Calculated properties

According to r²SCAN, orthorhombic silver(I) sulfate (-1% biaxial strain in the (100) plane) has a mean atomic volume of 13.6 Å³/atom. Experiment gives unstrained Ag2SO4 (Fddd) a volume of 13.40 Å³/atom (diffraction). According to HSEsol, a 2D slab of HAlO2 (remark: doubtful: the run may have ended in a false, metastable or unconverged electronic or spin state) has an ionisation energy of 6.99 eV. At the DFT-LDA level, hexagonal TaSSe in P-6m2, #187 shows a mean atomic volume of 19.7 Å³/atom. According to GGA-PBE, orthorhombic PbGe7 in Pmm2, #25 (remark: without LO-TO splitting) has a top zone-centre optical mode of 261 cm⁻¹. According to DFT-LDA, orthorhombic Pb4SSe3 in Pmm2, #25 has a mean atomic volume of 26.9 Å³/atom. At the rVV10 level, MgSiTe3 in Cm (at 1.5 GPa) shows a calculated E_gap of 0.00 eV. According to GGA-PBEsol, tetragonal In2PSb in P-4m2, #115 (+3.6% shear strain between [100] and [001]) (remark: without LO-TO splitting) has a top zone-centre optical mode of 280 cm⁻¹. According to MACE-MPA-0 (machine-learned potential), PdCoGe2 in Pmn21 (remark: without LO-TO splitting) has a top zone-centre optical mode of 242 cm⁻¹. At the DFT-LDA level, H4NF phase I (+1% biaxial strain in the (0001) plane) (remark: doubtful) shows a directional harmonic mean hole mass ⟨1/mh*⟩⁻¹ of 5.495 m₀. According to SevenNet-0 (machine-learned potential), tetragonal Pb3SnTe4 in P4/mmm, #123 has a bulk modulus K of 38 GPa. At the GGA-PBE level, BaSrHf2O6 in I-42m (+1% biaxial strain in the (110) plane) shows an εzz (z normal to the (110) plane) of -0.518 %. At the TPSS level, trigonal Mo4Cr2CN in P-3m1, #164 (on the lattice of Ti4Cr2CN) (remark: doubtful) shows a density of states N(E) averaged over approximately EF ± 0.2 eV of 0.905 states/eV per atom. At the LAK level, a 2D slab of MoSSe (remark: doubtful) shows an ionisation energy of 5.63 eV. At the GLLB-SC level, cubic Sr3CdF8 in Pm-3m, #221 (on the lattice of Ca3CdF8) shows a calculated lowest direct bandgap of 9.682 eV. According to GGA-PBEsol, tetragonal CdHgTe2 in P-4m2, #115 (-1% uniaxial strain along [100]) has a mean atomic volume of 34.3 Å³/atom. According to HSE, trigonal ScIn2GaN4 in P3m1, #156 has a calculated E_gap of 1.81 eV.